Q: What does r2SCAN+D4 give for orthorhombic seleninyl fluoride (#29)?
A: The formation enthalpy is -1.46 eV per atom.

Q: What does hybrid DFT (HSE06) give for CaCO3 (R3m)?
A: The calculated E_g (direct) is 6.45 eV.

Experiment gives SrCoO3 (Pm-3m) a net moment of 0.5 μB/atom (on a bulk sample).
Task: estimate the r2SCAN+U result for tetragonal strontium cobaltite (#136).
Answer: total magnetic moment per atom 0.62 μB/atom

Q: What does DFT (r2SCAN) give for monoclinic Rb4AgAu4Zn intermetallic (#12)?
A: The total magnetic moment per atom is 0.00 μB/atom.

When CeCuGe (P63/mmc) is measured, the ordered moment is 1.11 μB (for Ce, 1.5 K, neutron powder diffraction) and the saturation moment per atom is 0.4 μB (powder, 4.2 K, magnetization to 35 T extrapolated to zero field).
Q: What does DFT (r2SCAN) give for hexagonal cerium copper germanide CeCuGe (#194) (remark: the magnetic order is undecided)?
A: The maximum on-site magnetic moment is 0.97 μB, the magnetisation μ_0M is 0.19 T and the magnitude of the spin polarization at the Fermi level is 79 %.

Task: estimate the hybrid DFT (HSE06) result for Rb2PdAu2(CN)4 (P-1).
Answer: cell volume per atom 25.6 A^3/atom

Q: What does HSEsol give for Ba2LuO3F (P4/nmm)?
A: The cell volume per atom is 17.5 A^3/atom.

Q: What does hybrid DFT (HSE06) give for orthorhombic barium scandium selenide BaSc2Se4 (#63)?
A: The calculated E_g (direct) is 1.79 eV.